{"compound": "hexagonal CaCdAsBr", "space_group": "P6̄m2", "method": "DFT (PBE)", "volume [Å^3/atom]": 32.0}
{"compound": "trigonal Ga₈TeSe₇", "space_group": "P3m1", "system": "-2.4% biaxial strain in the (0001) plane", "method": "PBE+D3(BJ)", "volume [Å^3/atom]": 24.4}
{"compound": "rock salt NbC", "space_group": "Fm3̄m", "measured": "volume = 11.16 Å³/atom (diffraction)", "method": "PET-MAD-S 1.6 (machine-learned potential)", "volume [Å^3/atom]": 11.4}
{"compound": "cubic KIn₂Ga", "space_group": "F4̄3m", "method": "DFT (PBEsol)", "volume [Å^3/atom]": 25.7}
{"compound": "rhombohedral B₂CS", "space_group": "R3m", "system": "+2.4% biaxial strain in the (11-20) plane", "method": "PET-MAD-S 1.6 (machine-learned potential)", "volume [Å^3/atom]": 9.5}
{"compound": "L12 Pt₃Ag", "measured": "volume = 14.83 Å³/atom (diffraction)", "method": "rVV10", "volume [Å^3/atom]": 16.4}
{"compound": "cubic RbOs₂O₆", "space_group": "Fd3̄m", "system": "-1.5% biaxial strain in the (001) plane", "measured": "unstrained RbOs2O6 (Fd-3m): volume = 14.37 Å³/atom (300 K, diffraction)", "method": "MACE-MPA-0 (machine-learned potential)", "volume [Å^3/atom]": 14.7}
{"compound": "tetragonal SnGe₃", "space_group": "P4̄m2", "system": "+1% uniaxial strain along [110]", "method": "PET-OMat-S (machine-learned potential)", "volume [Å^3/atom]": 27.1}
{"compound": "orthorhombic Hf₂Mo₂CN", "space_group": "Cmmm", "method": "MACE-MPA-0 (machine-learned potential)", "volume [Å^3/atom]": 14.2}
{"compound": "B4N3As", "space_group": "Pmm2", "method": "PBE+D3(BJ)", "volume [Å^3/atom]": 10.9}
{"compound": "TaNbCN", "space_group": "P3m1", "system": "+0.5% uniaxial strain along [1-100]", "method": "PET-OMAD-S (machine-learned potential)", "volume [Å^3/atom]": 11.0}
{"compound": "InAlO3", "space_group": "Cm", "system": "-0.8% biaxial strain in the (010) plane", "method": "DFT (PBEsol)", "volume [Å^3/atom]": 11.0}
{"compound": "tetragonal SnSiGe₂", "space_group": "P4̄m2", "method": "GFN1-xTB (tight binding)", "volume [Å^3/atom]": 25.2}
{"compound": "monoclinic CoPt₂Ni₃", "space_group": "Cm", "system": "+0.8% biaxial strain in the (100) plane", "method": "EAM (force field)", "volume [Å^3/atom]": 12.0}
{"compound": "ilmenite AgBiO₃", "measured": "volume = 14.81 Å³/atom (diffraction)", "method": "DFT (r2SCAN)", "volume [Å^3/atom]": 14.7}
{"compound": "hexagonal AlBNP", "space_group": "P6̄m2", "system": "at 1 GPa", "method": "PBE+D3(BJ)", "volume [Å^3/atom]": 14.4}
{"compound": "trigonal TiSn₂SSe₅", "space_group": "P3m1", "system": "+1.5% uniaxial strain along [11-20]", "method": "DFT-LDA", "volume [Å^3/atom]": 22.8}
{"compound": "monoclinic Fe₃CoNi₈", "space_group": "P2/m", "system": "-1.5% biaxial strain in the (010) plane", "method": "MACE-MPA-0 (machine-learned potential)", "volume [Å^3/atom]": 11.0}
{"compound": "Cr2Tl", "space_group": "I4/mmm", "system": "+1.5% biaxial strain in the (001) plane", "method": "DFT (r2SCAN)", "volume [Å^3/atom]": 15.1}
{"compound": "monoclinic Li₂V₆O₁₃", "space_group": "C2/m", "measured": "volume = 11.09 Å³/atom (293 K, diffraction)", "method": "PBE+U", "volume [Å^3/atom]": 11.7}
{"compound": "cubic Ni₂AgSn", "space_group": "Fm3̄m", "system": "+2.4% biaxial strain in the (111) plane", "method": "DFT (PBE)", "volume [Å^3/atom]": 15.3}
{"compound": "monoclinic AlCl₃", "space_group": "C2/m", "measured": "volume = 22.09 Å³/atom (diffraction)", "method": "PBE+D3(BJ)", "volume [Å^3/atom]": 22.4}
{"compound": "ReMoO6", "space_group": "Cmmm", "method": "DFT (r2SCAN)", "volume [Å^3/atom]": 14.7}
{"compound": "B2 ScMg", "space_group": "Pm3̄m", "method": "DFT (PBE)", "volume [Å^3/atom]": 23.3}
{"compound": "cubic KSnI₃", "method": "DFT (PBEsol)", "volume [Å^3/atom]": 45.7}
{"compound": "cubic Sb", "space_group": "Pm3̄m", "system": "at 6 GPa", "measured": "Sb (Pm-3m) at ambient pressure: volume = 31.55 Å³/atom (diffraction)", "method": "PET-OMat-S (machine-learned potential)", "volume [Å^3/atom]": 27.5}
{"compound": "tetragonal KCuNbN₂", "space_group": "P4̄m2", "method": "DFT (PBE)", "volume [Å^3/atom]": 17.6}
{"compound": "Sc2InGaO6", "space_group": "P-3m1", "method": "AM05", "volume [Å^3/atom]": 12.3}
{"compound": "hexagonal Ti₃Co₃GeSi₂", "space_group": "P6̄2m", "system": "+1.6% biaxial strain in the (0001) plane", "method": "DFT (PBE)", "volume [Å^3/atom]": 13.5}
{"compound": "L12 TiPt₃", "measured": "volume = 14.80 Å³/atom (diffraction)", "method": "PET-OMat-S (machine-learned potential)", "volume [Å^3/atom]": 15.3}
{"compound": "trigonal Ga₂SiTe", "space_group": "P3m1", "method": "DFT-LDA", "volume [Å^3/atom]": 25.1}
{"compound": "trigonal GeSiC₂", "space_group": "P3m1", "method": "SevenNet-l3i5 (machine-learned potential)", "volume [Å^3/atom]": 11.4}